DFT results

Formula; Symmetry; System; Functional; Average volume per atom [Å³/atom]; measured
copper magnesium chloride Cu2MgCl4; Fmm2; -; PET-OMat-S+D3(BJ) (machine-learned potential); 21.2; -
diarsenic triselenide; C2/m; at a pressure of 1.5 GPa; r²SCAN+D3(BJ); 22.8; As2Se3 (C2/m) at ambient pressure: volume 23.13 Å³/atom (diffraction)